[DFT (PBEsol)] YRhC2 (Amm2), +1% uniaxial strain along [010]: D(E) averaged from about 0.2 eV below to about 0.2 eV above EF = 0.209 states/eV per atom, ΔE vs. the undeformed cell = 0.912 meV/atom, tension-positive uniaxial stress = 2.247 GPa
[DFT-LDA] Ca2CdSe2F2 (P-4m2): volume per atom = 18.8 Å^3/atom
[DFT (PBEsol)] MgLa₂ (I4/mmm): phonon-limited basal-plane resistivity at room temperature = 55.93 uOhm cm, ρph(300 K) along c = 95.01 uOhm cm, electron-phonon coupling parameter = 1.036, electronic mean free path at room temperature = 1.957 nm
[rVV10] As₂SSe₂ (C2/m): formation energy = -0.15 eV atom⁻¹
[HSE06 hybrid DFT] Pd2Pt3Ag4 (Fmm2): volume per atom = 16.0 Å^3/atom
[DFT (PBEsol)] Ga2Al2N3Sb (Cmm2): D(E) averaged from about 0.2 eV below to about 0.2 eV above EF = 0.328 states/eV per atom
[PBEsol+D4] 2H-gallium monophosphide, at 2 GPa: volume per atom = 19.3 Å^3/atom; vs observed: GaP (F-43m) at ambient pressure: volume = 20.24 Å³/atom (diffraction)
[MS-B86bl] ordered HfSi₁.₅Ge₀.₅C₂ (R3m), at 6 GPa: volume per atom = 13.9 Å^3/atom
[HSE06 hybrid DFT] RbAu₂PTe₄ (I222): calculated minimum direct band gap = 1.308 eV
[HISS] Eu4MgSe2Te3 (R3m): magnetization M = 2.80 μB per atom
[rVV10] YbOCl (R-3m), at 6 GPa: softest optical mode frequency at q = 0 (negative if unstable) = 78.58 1/cm
[r2SCAN+D3(BJ)-ATM+SOC] SbB₃P₂As₂ (P3m1): formation energy = -0.14 eV atom⁻¹
[PET-OMat-S (machine-learned potential)] Ti₃Ru (P4/mmm): volume per atom = 15.9 Å^3/atom
[mBEEF] Cu₅Sn (R32): volume per atom = 13.0 Å^3/atom
[r2SCAN meta-GGA] Cd₃FeCu₂O₆ (C2/m): D(E) averaged from about 0.4 eV below to about 0.4 eV above EF = 0.153 states/eV per atom, spin polarisation of the electronic states near the Fermi level = -8.31 %, maximum local spin moment = 2.935 μB
[DFT-LDA] ZrCuGa₂ (P4/nmm): D(E) averaged from about 0.2 eV below to about 0.2 eV above EF = 0.375 states/eV per atom